Calculated properties

monoclinic wolframite NbO₄Sc was studied in QSGW, where its calculated band-gap energy equals 6.63 eV. Experiment gives it a band gap of 4.8 eV (monoclinic wolframite-type, powder, UV-vis diffuse reflectance).
tetragonal GeS₄Si in I4̄, #82 was studied in QSGW with the vertex, where its QP energy gap at the vertex-corrected QSGW level equals 4.44 eV and its minimum direct band gap from QSGW with vertex corrections equals 4.62 eV.